[revPBE+D3] L12 ZrRh₃: atomic volume = 14.8 Å³ per atom; vs experimental value: volume = 15.06 Å³/atom (diffraction)
[OFR2] B33 HfPt in Cmcm, #63: atomic volume = 18.3 Å³ per atom; vs experimental value: HfPt (Pm-3m): volume = 16.85 Å³/atom (diffraction)
[B3LYP] orthorhombic CaTa₂O₆: atomic volume = 12.8 Å³ per atom; vs experimental value: volume = 12.41 Å³/atom (diffraction)
[r2SCAN] fcc Sr: atomic volume = 56.7 Å³ per atom; vs experimental value: volume = 56.32 Å³/atom (diffraction)
[r2SCAN] orthorhombic Cu₂ZnSiS₄: atomic volume = 17.9 Å³ per atom; vs experimental value: volume = 18.26 Å³/atom (296 K, diffraction)
[MS2] gamma-CuBr in F-43m: atomic volume = 22.4 Å³ per atom; vs experimental value: volume = 23.09 Å³/atom (diffraction)
[MS2] CdMoTeO₆ in P-42₁m, #113: atomic volume = 14.1 Å³ per atom; vs experimental value: volume = 14.07 Å³/atom (293 K, diffraction)
[r2SCAN+rVV10] B2 YCu: atomic volume = 20.5 Å³ per atom
[revPBE+D3] cubic Zr₃N₄: atomic volume = 10.7 Å³ per atom; vs experimental value: volume = 10.94 Å³/atom (diffraction)
[vdW-DF3-opt2] C14 ScMn2 in P63/mmc: atomic volume = 13.6 Å³ per atom
[r2SCAN0] spinel Sn3N4 in Fd-3m: atomic volume = 12.8 Å³ per atom
[optB86b-vdW] Li2Mo2O5(SeO3)2 in Pmn21: atomic volume = 13.1 Å³ per atom